| formula | symmetry | case | functional | remark | result | measured |
|---|---|---|---|---|---|---|
| InSbS₂ | P6̄m2 | - | HSE | - | calculated band gap Eg 0.00 eV | - |
| Ir2Ni2SiGe | P3m1 | at 2.5 GPa | GGA-PBEsol | - | length of lattice vector a 4.043 Å; unit-cell edge length c 5.298 Å; density ρ 13.34 g/cm³; average distance from each atom to its closest neighbor 2.427 Å; mean distance between the Ir site and its first-shell neighbors 2.647 Å | - |
| ordered InP₀.₅As₀.₂₅Sb₀.₂₅ | I4̄2m | - | r²SCAN | doubtful: the gap is so narrow that the bands may be inverted | CBM effective mass 0.02 mₑ | - |
| ordered Ge₀.₅Sn₂.₅N₄ | Pm | - | GGA-PBE | - | formation energy from the elements 0.33 eV atom⁻¹ | - |
| WMo₂Si₆ | C222 | - | GGA-PBE | without LO-TO splitting | highest-frequency Γ mode without LO–TO splitting 417 cm-1 | - |
| Cd2Hg2S3Se | P3m1 | -1% biaxial strain in the (10-10) plane | PET-OMat-S (machine-learned potential) | without LO-TO splitting | highest-frequency Γ mode without LO–TO splitting 275 cm-1 | - |
| MgBi | P6̄m2 | biaxially strained by -1% in the (0001) plane | r²SCAN | doubtful: it relaxed to a cell whose proportions differ from the given one's by over 8% | min. optical phonon freq. at Γ (imag. as negative) 126.9 cm-1 | - |
| sphene (calcium titanium silicate) | C2/c | - | rigid-ion Morse (force field) | - | cell volume per atom 11.7 Å³ per atom | volume = 11.45 Å³/atom (diffraction) |
| CsVRe₂O₈ | P3̄m1 | - | PBE+U | - | maximum local spin moment 2.410 μ_B | - |
| In₃AuSn | Cm | biaxially strained by +1.2% in the (001) plane | GGA-PBEsol | - | length of lattice vector a 22.37 Å; cell length b 3.539 Å; unit-cell edge length c 3.121 Å; density ρ 9.006 g/cm³; average distance from each atom to its closest neighbor 3.016 Å; smallest first-neighbour distance of tin 3.121 Å | - |
| Zn₂Cd₂O₃S | P4/mmm | - | GGA-PBEsol | - | formation energy from the elements -0.90 eV atom⁻¹ | - |
| Cr₄CN₃ | Pmmm | - | MACE-MPA-0 (machine-learned potential) | - | cell volume per atom 8.3 Å³ per atom | - |
| indium oxide | P3₁21 | biaxially strained by -0.5% in the (112̄0) plane | r²SCAN+rVV10 | doubtful | hole effective mass mh* harmonically averaged over directions 1.969 mₑ | - |
| Hf₃NbO₈ | Cmmm | - | r²SCAN | - | formation energy from the elements -3.51 eV atom⁻¹ | - |
| Au₃CuSn₄ | P2/m | biaxially strained by -2.4% in the (010) plane | PW91 | - | calculated band gap Eg 0.00 eV | - |
| FeNiTe₂ | P3̄m1 | biaxially strained by -1.2% in the (112̄0) plane | SevenNet-0 (machine-learned potential) | - | ΔE vs. the undeformed cell 1.984 meV/atom; average in-plane normal stress (+ tensile, − compressive) -1.426 GPa | - |